DFT results

Formula	Space group	System	Theory	Remark	Result	measured
cadmium telluride	-	temperature: 300	r²SCAN+rVV10	-	lattice thermal conductivity in its best direction at 300 K by the Boltzmann equation in r2SCAN 5.49 W/(m K); mean lattice thermal conductivity with one isotope of each element at 300 K by the Boltzmann equation in r2SCAN 5.62 W/(m K); share of the heat-carrying phonons' scattering that is by four-phonon collisions at 300 K by the Boltzmann equation in r2SCAN 35.7 %; free path beyond which half of the heat is carried at 300 K by the Boltzmann equation in r2SCAN 152.9 nm; lattice thermal conductivity along a at 300 K by the Boltzmann equation in r2SCAN 5.49 W/(m K); lattice thermal conductivity along b at 300 K by the Boltzmann equation in r2SCAN 5.49 W/(m K)	thermal conductivity = 7.5 W/(m K) (300 K)
2H-SiC	P63mc	-	r2SCAN meta-GGA	-	lattice thermal conductivity in its best direction at 300 K by the Boltzmann equation in r2SCAN 501.60 W/(m K); rise in the lattice thermal conductivity in r2SCAN at 300 K with one isotope of each element 12.7 %	-
Cd3SeS2	Cc	-	r2SCAN meta-GGA	-	lattice thermal conductivity in its best direction at 300 K by the Boltzmann equation in r2SCAN 7.66 W/(m K)	-
rhombohedral ordered Cd₀.₅Zn₀.₅Te₀.₅Se₀.₅	R3m, rhombohedral	-	r²SCAN+rVV10	-	lattice thermal conductivity in its best direction at 300 K by the Boltzmann equation in r2SCAN 6.97 W/(m K)	-
tetragonal ordered LiMg₀.₅Cd₀.₅P	P4̄m2, tetragonal	-	r2SCAN meta-GGA	-	lattice thermal conductivity in its best direction at 300 K by the Boltzmann equation in r2SCAN 4.05 W/(m K)	-
tetragonal ordered Mg₀.₅Hg₀.₅Te	I4̄2d, tetragonal	temperature: 300	r2SCAN meta-GGA	-	lattice thermal conductivity in its best direction at 300 K by the Boltzmann equation in r2SCAN 0.82 W/(m K); mean lattice thermal conductivity with one isotope of each element at 300 K by the Boltzmann equation in r2SCAN 0.81 W/(m K); share of the heat-carrying phonons' scattering that is by four-phonon collisions at 300 K by the Boltzmann equation in r2SCAN 30.7 %; free path beyond which half of the heat is carried at 300 K by the Boltzmann equation in r2SCAN 49.5 nm; lattice thermal conductivity along a at 300 K by the Boltzmann equation in r2SCAN 0.79 W/(m K); lattice thermal conductivity along b at 300 K by the Boltzmann equation in r2SCAN 0.79 W/(m K)	-
tetragonal ordered Cd₀.₇₅Zn₀.₂₅Se	I4̄2m, tetragonal	-	r²SCAN+rVV10	-	lattice thermal conductivity in its best direction at 300 K by the Boltzmann equation in r2SCAN 4.83 W/(m K)	-
CuZn2AlS4	I-42m	-	r2SCAN meta-GGA	-	lattice thermal conductivity in its best direction at 300 K by the Boltzmann equation in r2SCAN 12.49 W/(m K)	-
zincblende boron phosphide	-	-	r2SCAN meta-GGA	-	lattice thermal conductivity in its best direction at 300 K by the Boltzmann equation in r2SCAN 470.27 W/(m K); rise in the lattice thermal conductivity in r2SCAN at 300 K with one isotope of each element 11.4 %	-
AgZn2BO4	I-42m	-	r2SCAN meta-GGA	-	lattice thermal conductivity in its best direction at 300 K by the Boltzmann equation in r2SCAN 7.32 W/(m K)	-
monoclinic O₁₁Rb₂Sb₄	C2/m, monoclinic	-	r2SCAN meta-GGA	-	lattice thermal conductivity in its best direction at 300 K by the Boltzmann equation in r2SCAN 2.36 W/(m K)	-
La2SnSe	R-3m	temperature: 300	r2SCAN meta-GGA	without scattering by electrons; metallic, and in good metals electrons carry most of the heat; the lattice part leaves out scattering by electrons, so may be too high	lattice thermal conductivity in its best direction at 300 K by the Boltzmann equation in r2SCAN 7.57 W/(m K); mean lattice thermal conductivity with one isotope of each element at 300 K by the Boltzmann equation in r2SCAN 7.60 W/(m K); lattice thermal conductivity along a at 300 K by the Boltzmann equation in r2SCAN 7.57 W/(m K); lattice thermal conductivity along b at 300 K by the Boltzmann equation in r2SCAN 7.57 W/(m K); lattice thermal conductivity along c at 300 K by the Boltzmann equation in r2SCAN 7.27 W/(m K)	-